Computed values

According to DFT (LDA), a neutral F interstitial defect (Fᵢ) in trigonal RbMgIrCl₆ [P312] (27-atom cell, from the pure elements) (remark: doubtful: it includes the strain energy of another functional's geometry) has a defect formation energy of -1.81 eV.

At the DFT (LDA) level, Te substituting for P in TiPt5P [P4/mmm] (1 in 4) shows a D(E) averaged from about 0.4 eV below to about 0.4 eV above EF of 0.697 states/eV per atom.

At the DFT (LDA) level, cubic Cr₄Ru₈BeSn₃ [Pm-3m] (remark: not the ground state) shows a D(E) averaged from about 0.4 eV below to about 0.4 eV above EF of 0.746 states/eV per atom, a spin polarization near EF of 78.27 %, a VRH shear modulus G of 100.3 GPa, a Young's modulus E in the Hill approximation of 266.5 GPa, an ω_max(Γ) of the simulation cell of 383.4 cm^-1 and a maximum local spin moment of 2.364 Bohr magnetons.

At the DFT (PBEsol) level, a substitutional Si impurity at the O site (SiO) (next to 2 Mg and 2 Ti) in karrooite (MgTi₂O₅) (1 in 30) shows a total spin magnetic moment of the cell of 2 Bohr magnetons and a maximum local spin moment of 0.709 Bohr magnetons.

According to r²SCAN-L, a substitutional P impurity at the Mg site (PMg) in calcium titanate-type MgAl₂O₄ (16.7% P) has a total spin magnetic moment of the cell of 0.998 Bohr magnetons and a maximum local spin moment of 0.425 Bohr magnetons.

According to DFT (PBEsol), monoclinic YInGaN₃ [P2₁] has a lowest optical-branch frequency at the BZ center (negative for an imaginary mode) of 106.9 cm^-1.

At the r²SCAN+SOC level, a neutral In antisite on the Hf site (InHf) in monoclinic HfPt₄In [P2₁/m] (24-atom cell, from the pure elements) (remark: doubtful: it includes the strain energy of another functional's geometry) shows a defect formation energy of 2.62 eV.

According to N12, monoclinic Hf₂Ti₃C₄ [C2/m] has a D(E) averaged from about 0.4 eV below to about 0.4 eV above EF of 0.281 states/eV per atom.

At the hybrid DFT (HSE06) level, HfPdNiAl [P-6m2] (remark: doubtful: it includes the strain energy of another functional's geometry) shows a formation energy per atom of -0.79 eV atom⁻¹.

At the DFT (PBEsol) level, a slab cut parallel to the (100) plane of MnCo₄Ni₄ (about 11 Å thick (on the ordered crystal's own axes)) shows a work function of 4.57 eV.

At the MACE-MPA-0 (machine-learned potential) level, a neutral As-on-Al antisite (next to 3 As and 1 P) in Al3B2P3As2 [R3m] (70-atom cell, from the pure elements) shows a defect formation energy of 1.73 eV.

According to hybrid DFT (HSE06), a substitutional Si impurity at the Ga site (SiGa) (site 2 of 4) in rhombohedral ordered GaP₀.₁₂₅As₀.₈₇₅ [R3] (1 in 16) has a ΔE_sub of 1.30 eV.

At the hybrid DFT (HSE06) level, orthorhombic Ga₂BN₂P [Imm2] shows a directionally averaged hole effective mass (harmonic mean) of 0.358 m_0, a VRH shear modulus G of 119.7 GPa, a Young's modulus E in the Hill approximation of 295.0 GPa, a ν (Hill average) of 0.232, a polycrystalline P-wave velocity of 8.276 km s⁻¹ and a S-wave velocity of the polycrystalline material of 4.889 km s⁻¹.

At the DFT (PBEsol) level, hexagonal Ni₃Pt [P6₃/mmc] shows a S-wave velocity of the polycrystalline material of 2.450 km s⁻¹ and a Debye temperature from elastic constants of 361.6 K.

According to DFT (r2SCAN), orthorhombic Sr₂Pd₃InGe₄ [C222] has a D(E) averaged from about 0.4 eV below to about 0.4 eV above EF of 0.404 states/eV per atom.

At the DFT (PBEsol) level, a slab cut parallel to the (001) plane of SrNi₄P₂ (about 9 Å thick (on the ordered crystal's own axes), with Ca for the outermost Sr) shows a work function of 4.11 eV.

According to hybrid DFT (HSE06), a tetragonal Hf₂TiNbN₄(100) slab [I-4m2] (8.8 Å film) has a D(E) averaged from about 0.2 eV below to about 0.2 eV above EF of 0.265 states/eV per atom.

At the MACE-MPA-0 (machine-learned potential) level, a neutral B interstitial defect (Bᵢ) in orthorhombic MnFe₅Co₆ [Immm] (24-atom cell, from the pure elements) shows a defect formation energy of 1.63 eV.

According to BEEF-vdW, a neutral Zn antisite on the Hf site (ZnHf) in tetragonal ZnHfN₂ [I-42d] (32-atom cell, from the pure elements) (remark: doubtful: it includes the strain energy of another functional's geometry) has a defect formation energy of 6.56 eV.

According to mBEEF, an orthorhombic NbRhAs₂(001) slab [Pnma] (12.7 Å film) has a work function of 4.69 eV.

At the hybrid DFT (HSE06) level, Sn substituting for Al (site 2 of 2) in In4Al2P3As3 [R3] (1 in 4) shows a calculated maximum bandgap in the neighbourhood of the Fermi energy of 0.701 eV and a calculated E_LUMO − E_HOMO of 0.000 eV.

According to DFT (LDA), monoclinic HfPtS₃Se [Pm] has a conduction-band effective mass of 0.43 m_0.

According to MACE-MPA-0 (machine-learned potential), orthorhombic ordered AlP₀.₈Sb₀.₂ [Imm2] has a bulk modulus B of 86 GPa.

According to rMS-RPBEl, a tetragonal LaNiCuAl₂(100) slab [P4/nmm] (6.3 Å film) has a work function of 3.42 eV.

According to M05, a substitutional Bi impurity at the P site (BiP) in orthorhombic Ag₃PS₄ [Pmn2₁] (1 in 4) (remark: doubtful) has a calculated maximum bandgap in the neighbourhood of the Fermi energy of 1.943 eV. As measured, undoped Ag3PS4 (Pmn21) has an optical gap of 2.43 eV (at room temperature, by diffuse reflectance).

According to EAM (force field), a rhombohedral Au₃Cu(11-20) slab [R-3m] (5.7 Å film) has a γ_surf of 1.22 J/m2.

According to BLYP, a substitutional Mg impurity at the Zn site (MgZn) (next to 1 Pd and 2 Zn) in monoclinic Ba₃Pd₂Zn₄ [C2/m] (1 in 12) has a D(E) averaged from about 0.4 eV below to about 0.4 eV above EF of 0.601 states/eV per atom.

At the DFT (r2SCAN) level, the (100) surface of BaRhIrSn2 [I-4m2] (8.9 Å film) shows a D(E) averaged from about 0.2 eV below to about 0.2 eV above EF of 0.471 states/eV per atom.

At the DFT (PBEsol) level, an orthorhombic Fe₂Ir(001) slab [Cmcm] (10.1 Å film) (remark: not the ground state; doubtful) shows a mean nearest-neighbor separation of 2.499 angstrom, a film thickness measured between the outermost atomic centers of 8.131 angstrom and a separation of the closest pair of atoms of 2.491 angstrom.

At the DFT (r2SCAN) level, a neutral missing Ca atom (VCa) (11-fold site) in triclinic Ca₉In₄N [P-1] (28-atom cell, from the pure elements) shows a defect formation energy of 1.84 eV.

At the rVV10 level, Hf2Pd2Te7Cl [Cm] (far pair) shows a D(E) averaged from about 0.4 eV below to about 0.4 eV above EF of 0.469 states/eV per atom and a pair interaction energy (negative = attractive) of -0.516 eV.

According to rVV10, monoclinic Ti₂Pt₃Se₁₀ [C2/m] has a lowest optical-branch frequency at the BZ center (negative for an imaginary mode) of -75.36 cm^-1.